How well do first-principles methods describe Heusler Co2MnSi?

Debye temperature
- calculated, DFT (PBEsol): 592.2 K
- calculated, DFT (PBE): 568.5 K
- calculated, DFT-LDA: 588.7 K
- calculated, MACE-MPA-0 (machine-learned potential): 554.2 K
- calculated, PET-OMat-S (machine-learned potential): 534.6 K
- calculated, r2SCAN meta-GGA: 613 K
- calculated, SevenNet-0 (machine-learned potential): 363.2 K
- lab: 520 K (calorimetric, low-temperature specific heat)

Band gap
- calculated, BEEF-vdW: 0.00 eV
- calculated, DFT (PBE): 0.00 eV
- calculated, BLYP: 0.00 eV
- calculated, HSE06 hybrid DFT: 0.00 eV
- calculated, the study of a magnetic slab (r²SCAN): 0.00 eV
- calculated, TM: 0.00 eV
- calculated, vdW-DF-cx: 0.00 eV
- calculated, vdW-DF2: 0.00 eV
- calculated, DFT-LDA: 0.00 eV
- calculated, v2-sregTM: 0.00 eV
- calculated, r²SCAN+SOC: 0.00 eV
- calculated, r2SCAN meta-GGA: 0.00 eV
- calculated, OFR2: 0.00 eV
- calculated, DFT (PBEsol): 0.00 eV
- lab: 0 eV (full-Heusler, metallic, no gap)